First-principles data

Zr2Al3 in Fdd2, orthorhombic, -1% biaxial strain in the (001) plane by GGA-PBEsol → mean atomic volume 18.1 Å^3/atom
GaAlSe3 in Cmc2_1, orthorhombic, -1% uniaxial strain along [001] by BEEF-vdW → mean atomic volume 25.8 Å^3/atom
GaAl3P2Sb2 in Amm2, orthorhombic, -1% uniaxial strain along [001] by HSE → mean atomic volume 24.5 Å^3/atom
orthorhombic CaZrO3 in Pnma, -0.8% uniaxial strain along [010] by r²SCAN → mean atomic volume 12.9 Å^3/atom [measured: unstrained CaZrO3 (Pnma): volume 12.87 Å³/atom (diffraction)]
CaSbNO2 in I4/mcm, tetragonal by GGA-PBEsol → mean atomic volume 12.2 Å^3/atom
La3Cu2Ge4 in C2/m by GGA-PBEsol → mean atomic volume 21.7 Å^3/atom
MoMnFeGa in F-43m, cubic by GGA-PBEsol → mean atomic volume 12.2 Å^3/atom
CoNi3Cu2 in P3m1, trigonal, -1.2% uniaxial strain along [11-20] by GGA-PBEsol → mean atomic volume 10.6 Å^3/atom